formula  space group  system  expt.  functional  remark  result
AgAuCs₆O₂  P6̄m2, no. 187  -  -  WC  doubtful: it includes the strain energy of another functional's geometry  mixing energy relative to Cs₃AuO and Cs₃AgO in the P63/mmc structure 1.037 meV/atom
ordered Mg₀.₅Cd₀.₅Te (112̄0)  R3m, no. 160  6.9 Å film  -  mBEEF  -  ionization potential 5.9 eV
Ni₅Pd (101̄0)  P6̄2m, no. 189  7.5 Å film  -  LDA  -  magnetization M 0.7 μ_B/atom
ordered Sn₀.₅Ge₀.₅S₀.₅Se₀.₅  P2₁/m, no. 11  two-dimensional structure, 2 layers  -  r2SCAN+rVV10  -  E_vac − E_CBM 3.9 eV
AgF₆V (100)  C2/m, no. 12  11.8 Å film  -  HSEsol+SOC  -  ionization potential 8.5 eV
BaPdSn  P213  (001) surface, 3.5 Å film  -  HSE06  doubtful: it includes the strain energy of another functional's geometry  specific surface energy 0.7 J m⁻²
Br₆CsI₃Rb₂  C2/m, no. 12  -  -  PBEsol  -  ΔEf -1.1 eV atom⁻¹
NdRbS₂  R3̄m, no. 166  -  volume = 29.06 Å³/atom (293 K, diffraction)  SevenNet-0+D3(BJ) (machine-learned potential)  -  cell volume per atom 29 A^3/atom
lithium niobite (LiNbO₂)  P6₃/mmc, no. 194  substitutional indium on the niobium site, 1 in 8  -  HSEsol  -  calculated widest DOS gap near the Fermi level EF 1.374 eV; calculated occupied-unoccupied gap 0.121 eV
Ca₅MgZn₂  Fmmm, no. 69  neutral zinc interstitial, 32-atom cell  -  PBEsol  -  DOS within ~0.4 eV of EF 0.940 states/eV per atom
Mg3Au2In  Pmc21  (110) surface, 7.9 Å film  -  TM  doubtful  DOS within ~0.2 eV of EF 0.371 states/eV per atom
MoTaW₂ (110)  Fm3̄m, no. 225  6.7 Å film  -  HSE03+SOC  doubtful: it includes the strain energy of another functional's geometry  specific surface energy 3.5 J m⁻²